DFT results

## MnCoGe (P63/mmc)
GGA-PBEsol results
E_form: -0.21 eV per atom

## cubic spinel cadmium indate
r²SCAN results
remark: doubtful: it includes the strain energy of another functional's geometry
E_form: -1.71 eV per atom

## I1 Mn1 Sb1 Se2 (C2/m)
DFT-LDA results
E_form: -0.42 eV per atom

## Al6 Ni1 Pt2 Ru3 (Cmmm)
GGA-PBEsol results
E_form: -0.84 eV per atom

## Cu6Zn (R-3m)
WC results
remark: doubtful: it includes the strain energy of another functional's geometry
E_form: -0.02 eV per atom

## Nb1 O6 Sr2 Ti1 (Fm3̄m)
GGA-PBEsol results
E_form: -3.13 eV per atom

## LuAlO3 (R3c)
GGA-PBE results
E_form: -3.24 eV per atom

## Ge1 Se5 Sn2 Te1, sheet
GGA-PBEsol results
E_form: -0.20 eV per atom

## Al1 In1 O3 (R3c)
PBE+D3(BJ) results
remark: doubtful: it includes the strain energy of another functional's geometry
E_form: -2.29 eV per atom

## KO3Br (R3m)
PBE+D4 results
E_form: -0.59 eV per atom
experiment: formation enthalpy = -360.2 kJ/mol (298.15 K, National Bureau of Standards evaluation of thermochemical measurements)

## ordered Hf₀.₂₅Zr₀.₇₅O₂ (P1)
GGA-PBEsol results
E_form: -3.52 eV per atom

## Ag1 Hf1 Rb1 Te3 (P2₁/m)
PET-MAD-S 1.6 (machine-learned potential) results
E_form: -0.94 eV per atom

## ScInGa2O6 (R3)
MACE-MPA-0 (machine-learned potential) results
E_form: -2.30 eV per atom

## ordered Zn₀.₇₅Cd₀.₂₅S₀.₂₅Se₀.₂₅Te₀.₅ (Pmm2)
MACE-MPA-0 (machine-learned potential) results
E_form: -0.57 eV per atom

## Al1 Pd1 Zn1 (F4̄3m)
GGA-PBEsol results
E_form: -0.40 eV per atom

## BaSrZr2O6 (R3m)
SevenNet-l3i5 (machine-learned potential) results
E_form: -3.21 eV per atom

## bismuth selenoiodide (BiSeI) (Pnma)
GGA-PBE results
E_form: -0.49 eV per atom
experiment: formation enthalpy = -27.2 kcal/mol (vapour pressure measurement)

## Ga8Te4Se3S (P3m1)
PBE+D4 results
E_form: -0.40 eV per atom

## As2S3 (C2/m)
PBE+D3(BJ) results
E_form: -0.20 eV per atom
experiment: As2S3 (amorphous): formation enthalpy = -66.9 kJ/mol, or -0.139 eV/atom (298.15 K)

## ordered SnGe₀.₅Si₃.₅C (Cm)
DFT-LDA results
remark: doubtful: it includes the strain energy of another functional's geometry
E_form: 0.44 eV per atom

## F6 Ti1 Tl2 (P3̄m1)
GGA-PBEsol results
E_form: -2.71 eV per atom

## Hf1 S4 V1 (P2/m), sheet, 1L
GGA-PBEsol results
remark: doubtful: it includes the strain energy of another functional's geometry
E_form: -1.19 eV per atom

## ordered Sn₀.₇₅Ge₀.₂₅O (I4mm)
DFT-LDA results
remark: doubtful: it includes the strain energy of another functional's geometry
E_form: -1.44 eV per atom

## ordered TlGaTe₁.₅Se₀.₅ (Fmm2)
PW91 results
remark: doubtful: it includes the strain energy of another functional's geometry
E_form: -0.40 eV per atom

## ordered In₀.₄Ga₀.₆As (R3m)
GGA-PBE results
remark: doubtful: it includes the strain energy of another functional's geometry
E_form: -0.27 eV per atom

## D019 yttrium trialuminide (P6₃/mmc)
r²SCAN results
E_form: -0.48 eV per atom
experiment: formation enthalpy = -186 kJ/mol (give or take 0.019, at 298 K, by high-temperature Calvet calorimetry)

## CdHfO3 (C2/m)
SevenNet-0 (machine-learned potential) results
E_form: -2.50 eV per atom

## ordered Zn₀.₂₅Cd₀.₇₅Se (P4̄3m)
GGA-PBEsol results
E_form: -0.52 eV per atom

## PtNiTe2 (P-3m1)
optB88-vdW results
remark: doubtful: it includes the strain energy of another functional's geometry
E_form: -0.02 eV per atom

## ordered PdTe₀.₂₅Se₀.₂₅S₁.₅ (P1)
r²SCAN results
remark: doubtful: it includes the strain energy of another functional's geometry
E_form: -0.32 eV per atom

## rock-salt ZrC (Fm-3m)
DFT-LDA results
remark: doubtful: it includes the strain energy of another functional's geometry
E_form: -0.93 eV per atom
experiment: formation enthalpy = -45 kcal/mol (298 K)

## VW3Ge2Si6 (C2/m)
GGA-PBE results
remark: doubtful: it includes the strain energy of another functional's geometry
E_form: -0.22 eV per atom